Simulation summary

| formula | space group | theory | atomic volume [A^3/atom] | experiment |
|---|---|---|---|---|
| MgAu4 | I4/m | PBE | 18 | - |
| Pb3Bi2Si3O12 | P63/m | r2SCAN | 15 | - |
| Cu2Pd3F10 | P21/c | r²SCANh | 13 | - |
| CsAg2As | I41/amd | HSEsol | 34 | - |
| FeTcO3 | Cc | r²SCAN+U+rVV10 | 11 | - |
| HfVSi | I4/mmm | PBE | 16 | - |
| LiMnSnO4 | Imma | r²SCAN+U | 12 | - |
| Mg2BN2Cl | C2/c | r2SCAN | 15 | Mg2BN2Cl (Pbca): volume 14.26 Å³/atom (diffraction) |
| sodium trichloride (NaCl3) | Pm-3n | r2SCAN | 20 | - |
| Ce(CO3)F | P-62m | r2SCAN | 12 | Ce(CO3)F (P-62c): volume 12.07 Å³/atom (diffraction) |
| KFe2F6 | P4/mmm | r²SCAN+U | 14 | - |
| Ta3SiN | Cmcm | r2SCAN | 14 | - |
| LaCI | C2/m | r²SCAN+rVV10 | 28 | - |
| Li2CuO2 | Immm | r²SCAN+rVV10 | 10 | volume 9.62 Å³/atom (diffraction) |
| Ni7Te3 | I4/mmm | r²SCAN+rVV10 | 14 | - |
| KPdTe | Pmma | r²SCAN+rVV10 | 31 | - |
| MgMn4BeAs4 | P-4m2 | r2SCAN | 20 | - |
| CsBe2F5 | P321 | HSE06 | 17 | CsBe2F5 (P4132): volume 15.62 Å³/atom (diffraction) |
| Na4Cu3Cr6Se12 | P1 | r²SCAN+rVV10 | 19 | - |
| V4Sb2H | I4/mmm | PBEsol | 14 | - |
| LaOBr | P4/nmm | r2SCAN | 22 | volume 21.31 Å³/atom (diffraction) |
| Li2BaCdS3 | P63mc | r²SCAN+rVV10 | 23 | - |
| RbAuSe | Pmma | r2SCAN | 35 | RbAuSe (Cmcm): volume 31.76 Å³/atom (diffraction) |
| CsCaCo2O6 | Fm-3m | r2SCAN | 11 | - |